In₆SbAs₂P₃ (P31m, #157), (0001) plane strained biaxially by -1%; PBEsol0; computed Eg (direct): 1.025 eV
Al₁₂P₆BiSb₄As (Cm, #8); DFT (LDA); computed Eg (direct): 0.421 eV
Al₂GaPAs₂ (P3m1, #156), (0001) plane strained biaxially by -3.6%; GW (G₀W₀@PBE); computed Eg (direct): 2.510 eV
RuOsAs₄ (P2/m, #10), ε = +1.5% along [001], all other strain components zero; GW (G₀W₀@PBE); computed Eg (direct): 1.153 eV
Al₂PAs (R3m, #160); GW (G₀W₀@PBE); computed Eg (direct): 2.966 eV
GeBi₂Sb₂Te₇ (P3̄m1, #164); hybrid DFT (HSE06) (remark: doubtful: the step to a band edge, which was taken from another method's bands, may not hold here); computed Eg (direct): 0.539 eV
Hf2ZrTi2O10 (R3m); DFT (r2SCAN); computed Eg (direct): 2.322 eV
Ti₃ZrSr₄O₁₂ (Pmmm, #47), at a pressure of 2 GPa; HSE03; computed Eg (direct): 3.301 eV
ZrHf₃O₈ (P4̄2m, #111), (001) plane strained biaxially by +1%; PBE0@PBE; computed Eg (direct): 7.028 eV
Sc₂MgC₂ (P6̄m2, #187), (0001) in-plane biaxial strain of +1%, no out-of-plane cell relaxation; DFT (PBE) (remark: doubtful: the gap is so narrow that the bands may be crossed or inverted); computed Eg (direct): 0.174 eV
Ti₂HfZrO₈ (P1̄, #2), (001) plane strained biaxially by +2%; GLLB-SC; computed Eg (direct): 4.229 eV
GaY₇N₈ (P3m1, #156), keeping the In₇GaN₈ lattice; DFT (PBEsol); computed Eg (direct): 2.126 eV
rock salt SrS (Fm3̄m, #225); GW (G₀W₀@PBE); computed Eg (direct): 4.557 eV; vs experimental value: smallest direct gap = 4.83 eV (NaCl structure, 2 K, at X)
Al2GeSiO7 (Cm); DFT (PBE); computed Eg (direct): 3.760 eV
TiHfO₄ (I4̄m2, #119), (001) in-plane biaxial strain of -2.4%, no out-of-plane cell relaxation; mBJ; computed Eg (direct): 3.782 eV
InGa2Al2As5 (Cm), +1% uniaxial strain along [010]; DFT (PBEsol); computed Eg (direct): 0.542 eV
AlP, sheet; HSE06@PBE; computed Eg (direct): 3.459 eV
Mg₈S₇Se (P3m1, #156), ε = +1% along [11̄00], all other strain components zero; HSE06@PBE; computed Eg (direct): 3.471 eV
GeSi₇ (Pmm2, #25), at a pressure of 3 GPa; GFN1-xTB (tight binding); computed Eg (direct): 0.431 eV
SnZrCa₂O₆ (P4/mmm, #123); HSE06@PBE; computed Eg (direct): 4.913 eV
AgInTe2 (I-42d); r²SCAN+D4; computed Eg (direct): 0.562 eV; vs experimental value: smallest direct gap = 1.12 eV (300 K, absorption)
Nb₂CaO₆ (R3, #146), keeping the PbNb₂O₆ lattice; RPBE; computed Eg (direct): 3.093 eV
InAlO3 (R32); GW (G₀W₀@PBE); computed Eg (direct): 4.864 eV
BiCuSeCl₂ (Cmcm, #63), keeping the CuBiSCl₂ lattice; MS2; computed Eg (direct): 1.059 eV; vs experimental value: unstrained BiCuSeCl2 (Pnma): band gap = 1.33 eV (powder, 300 K, diffuse reflectance)